At the HSE06+D3(BJ) level, scandium at the titanium position (ScTi) in TiSn2S2Se4 (space group P-3m1) (1 in 4) shows a computed maximum bandgap in the neighbourhood of the Fermi energy of 0.585 eV and a computed E_LUMO − E_HOMO of 0.000 eV.
At the DFT-r2SCAN level, Sr2OTe (space group P4/nmm) shows a computed maximum bandgap in the neighbourhood of the Fermi energy of 2.397 eV and a computed E_LUMO − E_HOMO of 2.397 eV.
At the TPSSh level, a neutral tellurium monovacancy (VTe) in RbSbTe2 (space group R-3m) (28-atom cell) shows a computed maximum bandgap in the neighbourhood of the Fermi energy of 0.946 eV and a computed E_LUMO − E_HOMO of 0.946 eV.
According to DFT-HSE06, Nb substituting for Si in SiN2 (space group Pa-3) (1 in 16) (remark: doubtful) has a computed maximum bandgap in the neighbourhood of the Fermi energy of 1.925 eV.
At the DFT-PBEsol level, silicon at the phosphorus position (SiP) in MgSnP2O8 (space group C2/m) (1 in 6) shows a computed maximum bandgap in the neighbourhood of the Fermi energy of 2.788 eV and a computed E_LUMO − E_HOMO of 0.222 eV.
At the DFT-HSE06 level, selenium at the arsenic position (SeAs) (site 3 of 3) in GaAl5As4Sb2 (space group P2) (12.5% Se) shows a computed maximum bandgap in the neighbourhood of the Fermi energy of 1.271 eV and a computed E_LUMO − E_HOMO of 0.000 eV.
According to vdW-DF2, neutral hydrogen in an interstitial position (H(i)) in YInSe2 (space group R-3m) (28-atom cell) has a computed maximum bandgap in the neighbourhood of the Fermi energy of 0.943 eV and a computed E_LUMO − E_HOMO of 0.000 eV.
According to B3PW91, neutral tellurium on the selenium site (TeSe) (site 6 of 6) in WMo3Se6Te2 (space group Cm) (24-atom cell) has a computed maximum bandgap in the neighbourhood of the Fermi energy of 1.704 eV and a computed E_LUMO − E_HOMO of 1.704 eV.
According to DD-r2SCANH, ZrTiO4 (zirconium titanate) (space group I4_1md) has a computed maximum bandgap in the neighbourhood of the Fermi energy of 4.275 eV and a computed E_LUMO − E_HOMO of 4.275 eV. Measurements on ZrTiO4 (alloy, Pbcn) find a band gap of 3.65 eV (diffuse reflectance at room temperature).
According to DFT (LDA), neutral oxygen in an interstitial position (O(i)) in NaAlPH (space group P6_3mc) (72-atom cell) has a computed maximum bandgap in the neighbourhood of the Fermi energy of 2.130 eV and a computed E_LUMO − E_HOMO of 2.130 eV.
According to DFT-HSE06, Pb2SeTe (space group P2/m) (remark: doubtful: the cells may differ in a second way, such as a distortion that only some of them made, so their differences needn't come from the stated change) has a computed maximum bandgap in the neighbourhood of the Fermi energy of 0.832 eV. In experiments on PbSe0.5Te0.5 (alloy, Fm-3m), the band gap is 0.3 eV (300 K, optical gap).
At the HISS level, Cu substituting for Cd (site 5 of 7) in Cd7Se6Te (space group R3m) (1 in 21) (remark: doubtful: the run may have ended in a false, metastable or unconverged electronic or spin state) shows a computed maximum bandgap in the neighbourhood of the Fermi energy of 1.200 eV, a computed E_LUMO − E_HOMO of 0.000 eV, a total spin moment per cell of 0.000 μ_B and a largest local magnetic moment (spin contribution) of 0.100 μ_B.
At the DFT-HSE06 level, neutral mercury on the cadmium site (HgCd) in CdHg2S3 (space group Cm) (30-atom cell) shows a computed maximum bandgap in the neighbourhood of the Fermi energy of 0.858 eV and a computed E_LUMO − E_HOMO of 0.858 eV.
According to DFT-HSE06, NaHgF3 (space group R3c) has a computed maximum bandgap in the neighbourhood of the Fermi energy of 3.431 eV and a computed E_LUMO − E_HOMO of 3.431 eV.
At the DFT-r2SCAN level, nickel at the zinc position (NiZn) in ZnN6 (space group P1) (1 in 4) shows a computed maximum bandgap in the neighbourhood of the Fermi energy of 1.959 eV and a computed E_LUMO − E_HOMO of 1.959 eV.
According to DFT-HSE06, lutetium at the magnesium position (LuMg) in post-perovskite magnesium metagermanate (1 in 6) has a computed maximum bandgap in the neighbourhood of the Fermi energy of 3.965 eV and a computed E_LUMO − E_HOMO of 0.000 eV. When undoped MgGeO3 (Pbca) is measured, the optical gap is 5.68 eV (polycrystal, 295 K, diffuse reflectance).
According to HISS, InGa4AsSb4 (space group Cm) (remark: doubtful) has a computed maximum bandgap in the neighbourhood of the Fermi energy of 0.851 eV.
At the DFT-HSE06 level, a neutral indium monovacancy (VIn) (4-fold site) in MgCdIn4O8 (space group R3m) (28-atom cell) (remark: doubtful) shows a computed maximum bandgap in the neighbourhood of the Fermi energy of 1.417 eV.
At the HSE12s level, Ga2NP (space group P-4m2) shows a computed maximum bandgap in the neighbourhood of the Fermi energy of 1.522 eV and a computed E_LUMO − E_HOMO of 1.522 eV.
At the DFT (LDA) level, titanium at the arsenic position (TiAs) (6-fold site) in As2Se3 (arsenic selenide) (space group C2/m) (8.33% Ti) shows a computed maximum bandgap in the neighbourhood of the Fermi energy of 0.371 eV. In the lab, undoped As2Se3 (amorphous) shows an optical gap of 1.76 eV (300 K, liquid quenched).
At the DFT-r2SCAN level, a neutral antimony monovacancy (VSb) (8-fold site) in KMg4Sb3 (space group P4/mmm) (32-atom cell) (remark: doubtful: the moment doesn't fit the electron count, so bands are partly filled on this k-mesh) shows a computed maximum bandgap in the neighbourhood of the Fermi energy of 0.429 eV and a computed E_LUMO − E_HOMO of 0.000 eV.
At the HISS level, Sc5InN6 (space group Pmmm) shows a computed maximum bandgap in the neighbourhood of the Fermi energy of 2.085 eV and a computed E_LUMO − E_HOMO of 2.085 eV.
At the DFT (LDA) level, Cl substituting for Br (site 2 of 2) in KTl2Br3 (space group C2/m) (1 in 15) shows a computed maximum bandgap in the neighbourhood of the Fermi energy of 2.725 eV and a computed E_LUMO − E_HOMO of 2.725 eV.
At the GW (G₀W₀@r2SCAN) level, Mg3N2 (magnesium nitride) (space group Ia-3) shows a computed maximum bandgap in the neighbourhood of the Fermi energy of 2.897 eV and a computed E_LUMO − E_HOMO of 2.897 eV. In the lab, it shows a band gap of 2.8 eV.